DFT results

PET-OMAD-S (machine-learned potential) run on MnP-type WP (Pnma) finished: volume = 14.3 Å³ per atom [observed: volume = 14.39 Å³/atom (diffraction)]
r2SCAN meta-GGA run on Y₂InP (C2/m) finished: volume = 26.3 Å³ per atom
r2SCAN meta-GGA run on two-layer pseudowollastonite (CaSiO₃), -1.2% uniaxial strain along [001] finished: volume = 13.2 Å³ per atom [observed: unstrained CaSiO3 (C2/c): volume = 13.27 Å³/atom (diffraction)]
r²SCAN+SOC run on RhPt₂Sn (P4/mmm) finished: volume = 15.8 Å³ per atom
DFT (PBEsol) run on InGaAl4P6 (P3m1) finished: volume = 21.2 Å³ per atom
r2SCAN meta-GGA run on Cd2Zn3S3Te2 (R3m) finished: volume = 25.3 Å³ per atom
DFT (PBEsol) run on NbMo₂Pt (P4/mmm) finished: volume = 15.7 Å³ per atom
rVV10 run on AlBN₂ (Pm), -1% uniaxial strain along [100] finished: volume = 9.8 Å³ per atom
DFT (PBEsol) run on Sr₂TaNbO₇ (Cm) finished: volume = 17.6 Å³ per atom
HSE06 hybrid DFT run on Sc₆In₄GaSn (I4/mmm) finished: volume = 21.8 Å³ per atom
r²SCAN+D3(BJ) run on Ta₂Ti₃VC₃ (P3m1) finished: volume = 12.8 Å³ per atom
r²SCAN+SOC run on Rb₂ThAu₂Te₄ (C2/m) finished: volume = 36.5 Å³ per atom
DFT-LDA run on hexagonal GaTe (P6₃/mmc) finished: volume = 29.3 Å³ per atom [observed: GaTe (C2/m): volume = 29.94 Å³/atom (diffraction)]
TM run on Si₃Ge₂Sn (I-4m2) finished: volume = 22.6 Å³ per atom
LAK run on ZrAl2Si2 (P-3m1) finished: volume = 18.3 Å³ per atom
OFR2 run on CoNi₂Ga₃ (P4/mmm) finished: volume = 11.6 Å³ per atom